Calculated properties

When wurtzite HgTe is calculated with CHGNet 0.3.0 (machine-learned potential) (remark: without LO-TO splitting), the ω<sub>max</sub>(Γ) is 75 cm^-1. As measured, HgTe (zinc blende, F-43m) has a highest zone-centre phonon of 116 cm⁻¹ (film, 1.5 K, resonant Raman scattering).
We ran PBE on R-Nb<sub>2</sub>O<sub>5</sub> (uniaxial strain ε = +2% along [100]) and found that its reciprocal of the direction-averaged inverse hole effective mass is 1.962 m_0.
When SrFePd<sub>3</sub>C (Pnma, orthorhombic) is calculated with PBE, the magnetic moment per atom is 0.00 Bohr magnetons per atom.
We ran r2SCAN0 on 6R-PbI<sub>2</sub> (R-3m, rhombohedral) and found that its computed band-gap energy is 3.83 eV. As measured, PbI2 (hexagonal, P-3m1) has a band gap of 2.32 eV (298 K).
When TaPtSe4 (C2/m) (at 3 GPa) is calculated with PBE+D3(BJ), the unit-cell parameter a is 12.69 Å, the lattice parameter b is 3.576 Å, the c-axis lattice parameter is 6.158 Å, the crystal density is 9.394 g/cm³, the average nearest-neighbor distance is 2.546 Å and the distance from tantalum to the closest atom in its first coordination shell is 2.562 Å.
We ran PBE on CSi5 (P3m1) and found that its density of states N(E) averaged over approximately E<sub>F</sub> ± 0.2 eV is 0.099 states/eV per atom.
We ran SevenNet-0 (machine-learned potential) on Cu5HgSbO6 (P-31c) and found that its single-crystal elastic constant C44 is 22.72 GPa, its Hill-averaged Poisson ratio is 0.424, its longitudinal sound velocity v<sub>l</sub> (polycrystalline) is 4.524 km/s, its shear sound speed (polycrystalline) is 1.647 km/s and its Debye temperature from elastic constants is 239.2 K.
We ran HSE06@PBE on GaAl<sub>2</sub>B<sub>3</sub>N<sub>6</sub> (Cm, monoclinic) (uniaxially strained by +3% along [100], zero transverse strain) and found that its computed band-gap energy is 5.31 eV.
When TiSnTe4 (Imma) is calculated with PBEsol, the E<sub>f</sub> is -0.37 eV per atom.
When ordered HgSe<sub>0.4</sub>Te<sub>0.6</sub> (R3m, rhombohedral) is calculated with PBE, the atomic volume is 34.7 Å³/atom.
When SnPtTe4 (P2/m) (-2% uniaxial strain along [010]) is calculated with PBE+D3(BJ), the computed band-gap energy is 0.00 eV.
We ran r2SCAN on AgCu<sub>2</sub>Al (R3m, rhombohedral) (pressure: 6 GPa) and found that its ΔV/V is -3.964 %.